| formula | symmetry | system | method | remark | result | expt. |
|---|---|---|---|---|---|---|
| MoMnFeGa | F-43m, No. 216 | - | rMS-RPBEl | - | D(E) averaged from about 0.4 eV below to about 0.4 eV above EF 0.381 states/eV per atom | - |
| Pb4CdS5 | I4/m | (100) surface, 9.2 Å film | LDA | - | electron affinity 3.82 eV | - |
| Zr3Rh2AuAl3 | P-62m, No. 189 | V_Al^0 defect, 27-atom simulation cell, with respect to the elemental phases | r²SCAN | - | ΔEf 2.25 eV | - |
| Ba2TeH2 | I4/mmm, No. 139 | - | PET-OMAD-S (machine-learned potential) | - | ΔHf -1.04 eV/atom | - |
| vanadium(III) chloride | R-3, No. 148 | 2D form, 1L nanosheet | vdW-DF2 | - | E_vac − EF 6.07 eV | - |
| RbKAu2 | Amm2 | (010) surface, 9.3 Å film | r²SCAN | doubtful: the cells may differ in a second way, such as a distortion that only some of them made, so their differences needn't come from the stated change | E_vac − EF 2.19 eV | - |
| orthorhombic perovskite sodium iron trifluoride | - | - | HSE06 | - | unit-cell parameter a 5.640 angstrom; b-axis length 8.000 angstrom; lattice constant c 5.477 angstrom; density ρ 3.651 g cm⁻³; mean distance to the closest neighbouring atom 2.077 angstrom; minimum nearest-neighbour distance 1.998 angstrom | a = 5.626, b = 7.877, c = 5.456 Å (2 K, neutron powder diffraction, on the paper's own axes) |
| Ba2Au4ZnGe3 | P-4m2 | Sb substituting for Ge (4-fold site), 6.67% Sb | HSE06 | - | D(E) averaged from about 0.4 eV below to about 0.4 eV above EF 0.364 states/eV per atom | - |
| stannite Cu2HgGeS4 | I-42m, No. 121 | Pb_Cu defect, sublattice concentration 1/8 | PBEsol | - | substitution energy E_sub 1.58 eV | - |
| TbScGe | - | (001) surface slab, t ≈ 8 Å, outermost Tb atoms replaced with Lu | r²SCAN | - | D(E) averaged from about 0.2 eV below to about 0.2 eV above EF 1.298 states/eV per atom | - |
| TiNbRu2 | P4/mmm, No. 123 | - | PET-OMAD-S (machine-learned potential) | without LO-TO splitting | highest Γ-point phonon frequency 345 1/cm | - |
| YScAgCu (110) | F-43m, No. 216 | slab thickness = 7.2 Å | r²SCAN | - | surface energy γ 1.20 J/m² | - |
| ScTeI | P3m1 | - | HSE06+D3(BJ) | - | theoretical energy band gap 2.11 eV | - |
| V4MnMo3 | Im-3m, No. 229 | - | RPA@r²SCAN | - | ΔE_mix vs. Pm-3m VMo and Pm-3m VMn 32.20 meV per atom | - |
| Cu2TiSe3 | Cm, No. 8 | - | r²SCAN | - | unit-cell parameter a 6.889 angstrom; b-axis length 11.63 angstrom; lattice constant c 3.999 angstrom; density ρ 5.241 g cm⁻³; mean distance to the closest neighbouring atom 2.396 angstrom; average distance from Ti to its 4 nearest neighbors 2.427 angstrom | - |
| Ti8Nb | I4/mmm, No. 139 | - | r²SCAN | - | V/N 17.4 Å3/atom | - |